Computed values

SnSi2 (Imma) by RPBE => volume 25.3 Å3/atom
Mn6InGaC2 (R-3m), 2 + 2 superlattice by PET-OMat-S (machine-learned potential) => volume 11.5 Å3/atom
Y$_{2}$Nb$_{2}$N$_{4}$SeS (No. 187), 1 + 1 superlattice by PET-MAD-S 1.6 (machine-learned potential) => volume 15.3 Å3/atom
InAlSbAs (No. 156), 1 + 1 superlattice by r2SCAN => volume 28.8 Å3/atom
ordered MnSb$_{0.5}$As$_{0.5}$ (No. 164), 2 + 2 superlattice by PBEsol => volume 16.7 Å3/atom
Ti$_{2}$CuRuNi$_{2}$Al$_{2}$ (No. 99), 2 + 2 superlattice by WC => volume 13.1 Å3/atom
MoWTe$_{2}$Se$_{2}$ (No. 156), 1 + 1 superlattice by LDA => volume 21.7 Å3/atom
Y$_{2}$PtAuZn$_{2}$ (No. 99), 2 + 2 superlattice by PBEsol => volume 19.1 Å3/atom
SrEuTl$_{4}$ (No. 187), 1 + 1 superlattice by PBEsol => volume 29.5 Å3/atom
anatase-type ZrO$_{2}$ by PET-MAD-S 1.6 (machine-learned potential) => volume 14.4 Å3/atom; vs expt.: ZrO2 (P21/c): volume 11.72 Å³/atom (diffraction)
Th$_{2}$P$_{2}$SeS (No. 99), 1 + 1 superlattice by MACE-MPA-0 (machine-learned potential) => volume 22.1 Å3/atom
ordered AlSb$_{0.5}$As$_{0.5}$ (No. 115), 2 + 2 superlattice by PET-OMAD-S (machine-learned potential) => volume 25.9 Å3/atom
NbSiC$_{2}$ (No. 186) by PBEsol => volume 12.2 Å3/atom
ZrNbC$_{2}$ (No. 123) by PBE => volume 12.1 Å3/atom
In$_{2}$Al$_{2}$P$_{2}$BiSb (No. 6), 3 + 3 superlattice by PBE => volume 28.6 Å3/atom
TiCl$_{4}$ (No. 13) by PBE+D3(BJ) => volume 24.6 Å3/atom; vs expt.: TiCl4 (P21/c): volume 29.62 Å³/atom (150 K, diffraction)
MoRu2Co (P-6m2) by revPBE => volume 13.8 Å3/atom
MgZnCd$_{2}$O$_{4}$ (No. 6), 2 + 2 superlattice by PBE => volume 14.5 Å3/atom
Ta2Ti2Si3Ge (Pmm2), 2 + 2 superlattice by PBE => volume 15.6 Å3/atom
SnCdSeS (No. 166), 2 + 2 superlattice by PET-OMat-S (machine-learned potential) => volume 24.4 Å3/atom
MoWAl2N4 (P3m1), 1 + 1 superlattice by LDA => volume 10.9 Å3/atom
tausonite (SrTiO$_{3}$) by PBE => volume 12.3 Å3/atom; vs expt.: volume 11.85 Å³/atom (diffraction)
cubic perovskite KNbO$_{3}$ by PBE => volume 13.0 Å3/atom; vs expt.: KNbO3 (P4mm): volume 12.98 Å³/atom (diffraction)
Y$_{3}$GaC (No. 221) by r2SCAN => volume 22.9 Å3/atom